Computed values

At the DFT-LDA level, MgSn3 (No. 221) shows a calculated band gap of 0.00 eV.

At the HSE06 hybrid DFT level, RbMgCl3 (Pm-3m) shows a calculated band gap of 5.69 eV.

At the r2SCAN+D3(BJ) level, InSb3STe5 (No. 8) shows a calculated band gap of 0.44 eV.

According to DFT (PBEsol), MgZnS2 (No. 160) has a calculated band gap of 2.37 eV.

At the r2SCAN+D3(BJ) level, Na2CsNbO4 (No. 121) (-2% (001) biaxial strain) shows a calculated band gap of 4.58 eV.

According to revPBE0, InGa3PAs3 (No. 156) has a calculated band gap of 1.50 eV.

According to WC, Mg2PbSe2S (No. 12) has a calculated band gap of 0.99 eV.

At the HSE06+D3(BJ) level, VSn2S5Se (No. 156) (remark: doubtful) shows a calculated band gap of 0.42 eV.

According to HSE06 hybrid DFT, HfSnO4 (No. 88) has a calculated band gap of 4.96 eV.

According to CAM-B3LYP, Li2LuBiTe4 (No. 10) has a calculated band gap of 4.09 eV.

According to BEEF-vdW, CdZn2HgSeTe3 (Cm) has a calculated band gap of 0.20 eV.

At the MN12-SX level, LiSr2NTe (P4/mmm) shows a calculated band gap of 1.05 eV.

According to HISS, MgPtZn (Pm) has a calculated band gap of 0.00 eV.

According to TM, RhPd5 (No. 123) has a calculated band gap of 0.00 eV.

At the r2SCANh level, Rb2ClBr (No. 123) shows a calculated band gap of 5.78 eV.

According to DFT (PBEsol), Sr4Te3 (No. 166) (uniaxial [11-20] strain of -2%) has a calculated band gap of 0.00 eV.

In the lab, PbHfO3 (perovskite, Pbam) shows a band gap of 3.4 eV (optical measurement). According to r2SCAN meta-GGA, PbHfO3 (No. 148) has a calculated band gap of 3.37 eV.

At the GW (G0W0@PBE) level, beta-NaS (+3% (0001) biaxial strain) shows a calculated band gap of 3.09 eV.

According to DFT (PBEsol), Ga4B2As3Sb3 (No. 156) has a calculated band gap of 0.00 eV.

At the HSE03 level, Sc2ZrGaC (No. 123) shows a calculated band gap of 0.00 eV.

At the HSE06 hybrid DFT level, BaGeF6 (R-3m) (on the lattice of BaSiF6) shows a calculated band gap of 8.74 eV.

At the DD-PBE0 level, Mg2AuAlTe4 (No. 121) shows a calculated band gap of 2.01 eV.

According to DFT-LDA, IrRh5Ni3 (No. 157) (cell parameters taken from Co5IrNi3) has a calculated band gap of 0.00 eV.

As measured, VB (Cmcm) has a band gap of 0 eV (metallic, no gap). According to SCAN+rVV10, CrB-type VB has a calculated band gap of 0.00 eV.

According to revTPSS, FeCo2AlC (No. 123) (-1% (100) biaxial strain) has a calculated band gap of 0.00 eV.

According to r2SCAN+rVV10, LiHgBr3 (No. 12) has a calculated band gap of 2.26 eV.

At the HISS level, ZrTi3Cu4 (No. 99) (cell parameters taken from ZrTi3Au4) shows a calculated band gap of 0.00 eV.

As measured, unstrained CeO2 (Fm-3m) has a band gap of 3.2 eV (approximate value). At the HSE06 hybrid DFT level, ceria (CeO2) (Fm-3m) (-3% biaxial strain in the (110) plane) shows a calculated band gap of 3.55 eV.

According to B3LYP, LaYO3 (No. 11) has a calculated band gap of 4.67 eV.

At the GW (G0W0@HSE06) level, CdZn3S2Se2 (No. 160) shows a calculated band gap of 2.20 eV.

At the r2SCAN meta-GGA level, Al2Si2O7 (No. 12) shows a calculated band gap of 6.23 eV.

At the HSE06 hybrid DFT level, MgAuZn (Imma) shows a calculated band gap of 0.00 eV.